Calculated properties

Task: estimate the HSE06 result for Hf₄CrN₅ (I4/m).
Answer: magnetic moment 0.3 μB/atom

Q: What does PBEsol give for silver copper sulfide (P4/nmm) ((100) in-plane biaxial strain of +3.6%)?
A: The volume is 16 Å³/atom.
In the lab, unstrained AgCuS (Pmc21) shows a volume of 17.58 Å³/atom (13 K, diffraction).

Q: What does PBEsol give for W₃MoO₁₂ (Amm2)?
A: The lattice constant a is 5.321 Å, the lattice constant b is 10.64 Å, the lattice constant c is 7.874 Å, the density is 6.255 g/cm³, the mean distance to the nearest neighbour is 1.826 Å and the shortest distance from O to its first shell of neighbours is 1.734 Å.

Q: What does r2SCAN give for fcc cobalt?
A: The volume is 11 Å³/atom.
In the lab, it shows a volume of 11.17 Å³/atom (diffraction).

Task: estimate the PET-OMAD-S (machine-learned potential) result for Hg3Zn5S8 (Pm) (+3% uniaxial strain along [010]).
Answer: volume 22 Å³/atom

Task: estimate the LDA result for SrBiFeMnO₆ (R3) (uniaxial strain ∥ [0001]: -1.5%).
Answer: magnetic moment 0.8 μB/atom

Task: estimate the rigid-ion Morse (force field) result for theta-aluminium oxide (uniaxial strain ∥ [001]: -1.2%).
Answer: energy relative to the unstrained cell 0.948 meV/atom and uniaxial stress, positive in tension -2.830 GPa

Task: estimate the PBE result for K₃S₂O (P3).
Answer: lattice constant a 8.255 Å, lattice constant c 5.534 Å, density 2.008 g/cm³, mean distance to the nearest neighbour 2.293 Å, shortest distance from K to its first shell of neighbours 2.689 Å and longest distance from K to its first shell of neighbours 2.781 Å